Simulation summary

InPS4 [I-4], neutral S interstitial, 30-atom cell / HSE06@PBE / calculated widest gap near the Fermi level 2.907 eV / calculated gap between filled and empty levels 2.907 eV; vs experiment: undoped InPS4 (I-4): band gap 3.44 eV
PtAuBiSn [P3m1] / PBE / calculated band gap 0.0 eV
orthorhombic PtSi [Pnma], (010) surface, 5.4 Å film / MACE-MPA-0 (machine-learned potential) / surface energy 1.4 J/m2
zinc-blende CdSe [F-43m], Zn substituting for Cd, 1 in 16 / HSE06+D3(BJ) (remark: doubtful) / calculated widest gap near the Fermi level 1.694 eV; vs experiment: undoped CdSe (sphalerite, F-43m): band gap 1.7 eV (300 K, direct)
SiO2 [C2], neutral Si vacancy (site 1 of 2), 36-atom cell / rev-vdW-DF2 / net spin moment of the cell 1.999 μB / largest spin moment on one atom 0.549 μB
NiRuSi4 [P4/mmm] / SevenNet-l3i5 (machine-learned potential) (remark: doubtful: it relaxed to a cell whose proportions differ from the given one's by over 8%; without LO-TO splitting) / top optical phonon 373 cm-1
ordered Sn0.5Si0.5O2 [Pmn21], (100) surface, 7.4 Å slab / HSE06@PBE / electron affinity 5.6 eV
CdZn2O3 [P63mc], neutral Zn vacancy (site 2 of 2), 36-atom cell / PW91 (remark: doubtful: the moment doesn't fit the electron count, so bands are partly filled on this k-mesh) / net spin moment of the cell 1.694 μB / largest spin moment on one atom 0.369 μB
YCI [C2/m], 2D sheet, 2L / PBE+D3(BJ) / work function 4.4 eV
TiSnPb2O6 [I4/m], (100) surface, 8.5 Å slab / PBE / ionization energy 5.8 eV
Mg2GeSiN4 [Pc], substitutional S on the N site (site 1 of 4), 1/16 substitution / r2SCAN / calculated widest gap near the Fermi level 3.015 eV / calculated gap between filled and empty levels 0.000 eV
Pb2GaHg2Pt [R-3m], (11-20) surface, 9.5 Å slab / PBE / calculated band gap 0.0 eV
AlGaYN3 [P21], (100) surface, 5.1 Å slab / PBE / electron affinity 1.9 eV
YSc2N3 [P-3m1], neutral H interstitial, 36-atom cell / PBEsol / largest shift of a host atom 0.143 Å
rocksalt magnesium oxide, (001) surface, 10.4 Å slab / SevenNet-0+D3(BJ) (machine-learned potential) / surface energy 1.3 J/m2; vs experiment: surface energy 1.2 J/m² (rock-salt, (001) face)
ordered ZnSe0.2Te0.8 [R3m], (11-20) surface, 8.5 Å slab / PBEsol / calculated smallest direct gap 1.749 eV